ordered Mg0.25Zn0.75O (space group #65), -1.2% uniaxial strain along [100] by HLE17 => calculated VBM–CBM gap 2.7 eV; vs experiment: Mg0.25Zn0.75O (alloy, wurtzite, P63mc): band gap = 3.8 eV (film, 300 K, optical absorption)
ScCoPtAg (space group #47) by r²SCAN (remark: doubtful: the cell and its end members may not have kept one structure) => enthalpy of mixing ΔH_mix from the P4/mmm end members ScPt2Ag and ScCo2Ag 7.678 meV atom⁻¹